Calculations on ScFe4Al8 intermetallic (I4/mmm, No. 139) with DFT (PBEsol) yield a lattice constant a of 8.519 Å and a lattice constant c of 4.950 Å. Measurements on it find a = 8.623, c = 5.008 Å (8 K).
Calculations on a manganese substitutional on titanium (next to 9 Pd and 5 Ti) in Ti3Pd5 intermetallic (P4/mmm, No. 123) (1 in 12) with r2SCAN meta-GGA yield a lattice constant a of 3.258 Å, a lattice constant c of 11.54 Å, an average nearest-neighbor distance at the 14-coordinate dopant site of 2.930 Å and a relative change in mean atomic volume of -0.221 %.
With r2SCAN meta-GGA, we obtain for Cu2ZnSiS2Te2 (Fmm2, No. 42) a lattice constant a of 7.853 Å, a length of lattice vector b of 8.050 Å and a lattice constant c of 11.15 Å.
Calculations on a lead substitutional on silver (6-fold site) in Ag2S (silver sulphide) (Cmcm, No. 63) (1 in 16) with DFT (PBEsol) yield a lattice constant a of 4.615 Å, a length of lattice vector b of 6.933 Å, a lattice constant c of 7.679 Å, an average nearest-neighbor distance at the 2-coordinate dopant site of 2.929 Å and a relative change in mean atomic volume of 1.996 %.
Calculations on a bismuth substitutional on germanium in rhombohedral germanium telluride (1 in 27) with r2SCAN meta-GGA yield a lattice constant a of 4.204 Å, a lattice constant c of 11.06 Å, an average nearest-neighbor distance at the 3-coordinate dopant site of 3.027 Å and a relative change in mean atomic volume of 1.084 %.
Calculations on a molybdenum substitutional on iron (site 1 of 2) in h-ferroferric oxide (Cmcm, No. 63) (1 in 18) with r2SCAN meta-GGA (remark: not the ground state) yield a lattice constant a of 2.882 Å, a length of lattice vector b of 9.732 Å, a lattice constant c of 9.787 Å, an average nearest-neighbor distance at the 6-coordinate dopant site of 2.071 Å and a relative change in mean atomic volume of 0.235 %.
Calculations on In6O (indium oxide) (R-3m, No. 166) with r2SCAN meta-GGA yield a lattice constant a of 8.323 Å and a lattice constant c of 21.41 Å.
With r2SCAN+rVV10, we obtain for Pb2SBr2 (Cmcm) a lattice constant a of 4.233 Å, a length of lattice vector b of 14.14 Å, a lattice constant c of 10.36 Å, a calculated density of 6.496 g/cm^3, a mean nearest-neighbor separation of 2.890 Å and an average interlayer spacing of 7.068 Å.
Calculations on a tantalum substitutional on tungsten in a sheet of WSe2 (tungsten diselenide) (1 in 12) with r2SCAN meta-GGA yield a lattice constant a of 3.323 Å, a distance between the outermost atomic planes of 3.351 Å, an average nearest-neighbor distance at the 6-coordinate dopant site of 2.572 Å and an areal strain based on area per atom of 0.521 %.
With r2SCAN meta-GGA, we obtain for an aluminum substitutional on silicon in Y2Cu3Si (yttrium copper silicide) (Pmm2, No. 25) (1 in 4) a lattice constant a of 3.650 Å, a length of lattice vector b of 4.158 Å, a lattice constant c of 7.321 Å, an average nearest-neighbor distance at the 3-coordinate dopant site of 2.432 Å and a relative change in mean atomic volume of 0.764 %.
Calculations on NaYP2O7 (P21) with DFT (PBEsol) yield a lattice constant a of 7.064 Å, a length of lattice vector b of 5.367 Å and a lattice constant c of 8.693 Å.
Calculations on a silicon substitutional on carbon in V3GaC (vanadium gallium carbide) (Cmcm, No. 63) (1 in 6) with r2SCAN meta-GGA yield a lattice constant a of 3.086 Å, a length of lattice vector b of 9.966 Å, a lattice constant c of 8.067 Å, an average nearest-neighbor distance at the 6-coordinate dopant site of 2.252 Å and a relative change in mean atomic volume of 3.407 %.
With DFT (PBEsol), we obtain for a tantalum substitutional on germanium (site 2 of 2) in hexagonal iron germanide (1 in 18) a lattice constant a of 4.905 Å, a lattice constant c of 3.993 Å, an average nearest-neighbor distance at the 6-coordinate dopant site of 2.513 Å and a relative change in mean atomic volume of 0.773 %.
Calculations on RbNbS3 (rubidium niobium sulfide) (Cm, No. 8) with DFT (PBEsol) yield a lattice constant a of 9.697 Å, a length of lattice vector b of 13.64 Å and a lattice constant c of 6.109 Å.
Calculations on Sr2LaTe3 (strontium lanthanum telluride) (P-3m1, No. 164) with r2SCAN meta-GGA yield a lattice constant a of 4.654 Å, a lattice constant c of 11.59 Å, a calculated density of 5.324 g/cm^3, a mean nearest-neighbor separation of 3.300 Å and a separation of the closest pair of atoms of 3.284 Å.
With r2SCAN+D3(BJ), we obtain for a mercury substitutional on indium (site 5 of 5) in In5Ga3TeSe7 (P3m1, No. 156) (1 in 15) a lattice constant a of 3.944 Å, a lattice constant c of 33.46 Å, an average nearest-neighbor distance at the 4-coordinate dopant site of 2.687 Å and a relative change in mean atomic volume of -0.804 %.
With r2SCAN meta-GGA, we obtain for Nb2RhCo intermetallic (P4/mmm, No. 123) a lattice constant a of 2.810 Å, a lattice constant c of 7.468 Å, a calculated density of 9.792 g/cm^3, a mean nearest-neighbor separation of 2.694 Å and a separation of the closest pair of atoms of 2.661 Å.
Calculations on Ca2Pt3Cu intermetallic (R-3m, No. 166) with r2SCAN meta-GGA yield a lattice constant a of 5.477 Å, a lattice constant c of 12.49 Å, a calculated density of 11.19 g/cm^3, a mean nearest-neighbor separation of 2.756 Å and an average bond length from Ca to its 16 closest atoms of 3.173 Å.
With r2SCAN meta-GGA, we obtain for LuAgSn intermetallic (P6_3mc, No. 186) a lattice constant a of 4.655 Å, a lattice constant c of 7.286 Å, a calculated density of 9.755 g/cm^3, a mean nearest-neighbor separation of 2.852 Å and a separation of the closest pair of atoms of 2.786 Å. Experiment gives LuAgSn (P63mc) a = 4.635, c = 7.232 Å (Guinier X-ray powder diffraction).
With r2SCAN meta-GGA, we obtain for a cadmium substitutional on gallium (site 3 of 4) in CaNi4Ga8 intermetallic (C2/m, No. 12) (1 in 16) a lattice constant a of 9.940 Å, a length of lattice vector b of 8.619 Å, a lattice constant c of 5.135 Å, an average nearest-neighbor distance at the 10-coordinate dopant site of 2.711 Å and a relative change in mean atomic volume of 1.860 %.
With r2SCAN meta-GGA, we obtain for MgNi5 intermetallic (Cmmm, No. 65) a lattice constant a of 3.565 Å, a length of lattice vector b of 10.74 Å, a lattice constant c of 3.549 Å, a calculated density of 7.764 g/cm^3, a mean nearest-neighbor separation of 2.458 Å and a separation of the closest pair of atoms of 2.430 Å.
Calculations on gamma′-gallium selenide with r2SCAN+D3(BJ) yield a lattice constant a of 3.764 Å, a lattice constant c of 24.03 Å, a calculated density of 5.024 g/cm^3, a mean nearest-neighbor separation of 2.441 Å and an average interlayer spacing of 8.011 Å. Experiment gives GaSe (phase not stated) a density of 5.03 g/cm³ (298 K).
With r2SCAN meta-GGA, we obtain for Cd2Hg2Se3Te (P1, No. 1) a lattice constant a of 4.428 Å, a length of lattice vector b of 7.660 Å and a lattice constant c of 7.667 Å.
Calculations on an indium substitutional on chromium in Z-phase NbCrN (1 in 8) with r2SCAN meta-GGA yield a lattice constant a of 3.031 Å, a lattice constant c of 7.468 Å, an average distance from the dopant site to its nearest neighbor of 2.360 Å and a relative change in mean atomic volume of 3.017 %.
Calculations on Si substituting for Sb in La5Ni2Sb (Fmmm) (1 in 4) with DFT (PBEsol) yield a lattice constant a of 11.20 Å, a length of lattice vector b of 11.21 Å, a lattice constant c of 13.42 Å, an average nearest-neighbor distance at the 10-coordinate dopant site of 3.241 Å and a relative change in mean atomic volume of -1.615 %.
Calculations on CdHg4Se2Te3 (R3m, No. 160) with r2SCAN meta-GGA yield a lattice constant a of 4.545 Å, a lattice constant c of 55.53 Å, a calculated density of 7.298 g/cm^3, a mean nearest-neighbor separation of 2.756 Å and a separation of the closest pair of atoms of 2.673 Å.
With r2SCAN+D3(BJ), we obtain for TaNiTe2 (tantalum nickel telluride) (Pmna, No. 53) a lattice constant a of 7.889 Å, a length of lattice vector b of 7.308 Å, a lattice constant c of 6.230 Å, a calculated density of 9.151 g/cm^3, a mean nearest-neighbor separation of 2.558 Å and an average interlayer spacing of 7.308 Å.
With DFT (PBEsol), we obtain for a (100) thin film of Ir3Ni intermetallic (about 8 Å thick) a lattice constant a of 3.743 Å, a length of lattice vector b of 7.555 Å, a mean nearest-neighbor separation of 2.572 Å and a distance between the outermost atomic planes of 5.505 Å.
Calculations on Ga2SiS (I-42d, No. 122) with HSE06 hybrid DFT yield a lattice constant a of 5.552 Å, a lattice constant c of 11.27 Å, a calculated density of 3.816 g/cm^3, a mean nearest-neighbor separation of 2.400 Å and a separation of the closest pair of atoms of 2.384 Å.
Calculations on a gallium substitutional on copper in wurtzite-stannite copper zinc silicon sulfide (25% Ga) with HSE06 hybrid DFT yield a lattice constant a of 7.295 Å, a length of lattice vector b of 6.814 Å, a lattice constant c of 6.219 Å, an average nearest-neighbor distance at the 4-coordinate dopant site of 2.709 Å and a relative change in mean atomic volume of 5.054 %.
With r2SCAN meta-GGA, we obtain for a nitrogen substitutional on oxygen (site 2 of 2) in Mg2WMoO6 (magnesium tungsten molybdenum oxide) (R3, No. 146) (1 in 24) a lattice constant a of 5.176 Å, a lattice constant c of 14.08 Å, an average nearest-neighbor distance at the 4-coordinate dopant site of 2.074 Å and a relative change in mean atomic volume of 0.117 %.
Calculations on Hf9In2Al intermetallic (P4/mmm, No. 123) with r2SCAN meta-GGA yield a lattice constant a of 4.383 Å and a lattice constant c of 13.14 Å.